{"compound": "GaAuMg2Se4", "space_group": "I-42m, tetragonal", "method": "r2SCAN+D3(BJ)", "volume [Å³ per atom]": 24.9}
{"compound": "Au3Zr2", "space_group": "P4/nmm, tetragonal", "method": "MACE-MPA-0 (machine-learned potential)", "volume [Å³ per atom]": 19.6}
{"compound": "Al4Ir6VTa", "space_group": "I4/mmm, tetragonal", "system": "+1.2% uniaxial strain parallel to [001]", "method": "rMS-RPBEl", "volume [Å³ per atom]": 13.9}
{"compound": "In5As4Sb", "space_group": "R3m", "method": "MACE-MPA-0 (machine-learned potential)", "volume [Å³ per atom]": 31.0}
{"compound": "1T-NbTe2", "system": "+2.25% uniaxial strain parallel to [11-20]", "method": "vdW-DF-C09", "volume [Å³ per atom]": 26.6, "observed": "unstrained NbTe2 (C2/m): volume = 26.20 Å³/atom (diffraction)"}
{"compound": "CsKCd2SPo2", "space_group": "Cm", "system": "+3.6% biaxial strain in the (001) plane", "method": "DFT-PBEsol", "volume [Å³ per atom]": 37.2}
{"compound": "AcKSe2", "space_group": "R-3m", "system": "-1% biaxial strain in the (0001) plane", "method": "r2SCAN+D3(BJ)", "volume [Å³ per atom]": 33.6}
{"compound": "HfBaP2O8", "space_group": "P-3m1, trigonal", "system": "(0001) plane strained biaxially by -0.75%", "method": "DFT-PBEsol", "volume [Å³ per atom]": 14.7}
{"compound": "Zr8Se3S", "space_group": "Imm2, orthorhombic", "method": "PET-MAD-S 1.6 (machine-learned potential)", "volume [Å³ per atom]": 21.7}
{"compound": "MgMnCo2", "space_group": "P4/mmm", "system": "-0.75% biaxial strain in the (001) plane", "method": "TM", "volume [Å³ per atom]": 12.1}
{"compound": "MnF3", "space_group": "Pm-3m, cubic", "method": "r2SCAN+rVV10", "volume [Å³ per atom]": 13.9, "observed": "MnF3 (C2/c): volume = 12.55 Å³/atom (diffraction)"}
{"compound": "KRb3SeTe", "space_group": "R3m", "method": "DFT-r2SCAN", "volume [Å³ per atom]": 46.4}